Computed values

cubic AlInGa₆Sb₈ [F4̄3m, no. 216] was studied in PBE, where its volume equals 30.8 Å³/atom.

monoclinic TiTa₄VC₄ [C2/m, no. 12] was studied in PET-OMat-S (machine-learned potential), where its volume equals 12.3 Å³/atom.

Within SCAN, monoclinic RuCoB₂ [P2₁/m, no. 11] is found to have a volume of 8.6 Å³/atom.

Within PBE, orthorhombic Sn₃Ge₅C₂ [Imm2, no. 44] ((001) plane strained biaxially by -1.5%) is found to have a volume of 21.5 Å³/atom.

MgCd5Se6 [P3m1] was studied in PET-OMAD-S+D3(BJ) (machine-learned potential), where its volume equals 26.9 Å³/atom.

In the lab, Ga2O3 (C2/m) shows a volume of 10.44 Å³/atom (273 K, diffraction). Ga2O3 [R3m] was studied in PBEsol, where its volume equals 10.3 Å³/atom.

Within PET-MAD-S 1.6 (machine-learned potential), Cu3CSe [Amm2] (+0.8% uniaxial strain along [010]) is found to have a volume of 12.6 Å³/atom.

tetragonal BaSrHf₂O₆ [P4/mmm, no. 123] was studied in PBEsol, where its volume equals 14.0 Å³/atom.

Within CHGNet 0.3.0 (machine-learned potential), tetragonal PdNi₃ [P4/mmm, no. 123] (under uniaxial strain of -1.2% in the [110] direction) is found to have a volume of 12.0 Å³/atom.

As measured, ScSb (Fm-3m) has a volume of 24.87 Å³/atom (diffraction). rock salt scandium monoantimonide was studied in PBEsol, where its volume equals 24.4 Å³/atom.

Experiment gives CsMnI3 (P63/mmc) a volume of 40.42 Å³/atom (diffraction). CsMnI3 [P63/mmc] was studied in r²SCAN, where its volume equals 41.3 Å³/atom.

orthorhombic TaOS [Cmmm, no. 65] was studied in vdW-DF-C09, where its volume equals 15.1 Å³/atom.

Within PBEsol, rhombohedral Ta₅V₂C₆Si [R3m, no. 160] ((0001) plane strained biaxially by +3%) is found to have a volume of 11.6 Å³/atom.

monoclinic ZnPbSn₂O₆ [Cm, no. 8] was studied in PBE, where its volume equals 16.9 Å³/atom.

Within PET-OMAD-S (machine-learned potential), tetragonal La₂AgInSb₄ [P4̄m2, no. 115] (remark: doubtful: it relaxed to a cell whose proportions differ from the given one's by over 8%) is found to have a volume of 26.1 Å³/atom.

Experimentally, NaVS2 (R3m) has a volume of 16.98 Å³/atom (diffraction). O3-type NaVS₂ was studied in MACE-MPA-0 (machine-learned potential), where its volume equals 18.0 Å³/atom.

Within PET-OMat-S (machine-learned potential), hexagonal Hf₂N₂S [P6₃/mmc, no. 194] ((0001) plane strained biaxially by -1.5%) is found to have a volume of 14.0 Å³/atom.

Within PBE, hexagonal Ti₃Co₃Si₂Ge [P6̄, no. 174] ((0001) plane strained biaxially by +1%) is found to have a volume of 13.3 Å³/atom.

Within PET-MAD-S 1.6+D3(BJ) (machine-learned potential), monoclinic In₂Ga₃N₅ [C2, no. 5] (under uniaxial strain of -1% in the [010] direction) is found to have a volume of 12.8 Å³/atom.

In experiments on unstrained OsP2 (Pnnm), the volume is 14.64 Å³/atom (diffraction). marcasite-type osmium diphosphide [Pnnm, no. 58] (under uniaxial strain of -1% in the [100] direction) was studied in MACE-MPA-0 (machine-learned potential), where its volume equals 14.8 Å³/atom.

Within rev-vdW-DF2, monoclinic Mo₄SSe₇ [Pm, no. 6] (under uniaxial strain of -2.4% in the [100] direction) is found to have a volume of 20.5 Å³/atom.

Within PBEsol, trigonal AgCu₂In [P3m1, no. 156] is found to have a volume of 15.7 Å³/atom.

Measurements on ZnS (16-layer polytype, P63mc) find a volume of 19.78 Å³/atom (diffraction). Within r²SCAN, rock-salt ZnS [Fm-3m] is found to have a volume of 16.2 Å³/atom.

orthorhombic PbTiO₂Se [Pmm2, no. 25] was studied in SevenNet-0 (machine-learned potential), where its volume equals 18.4 Å³/atom.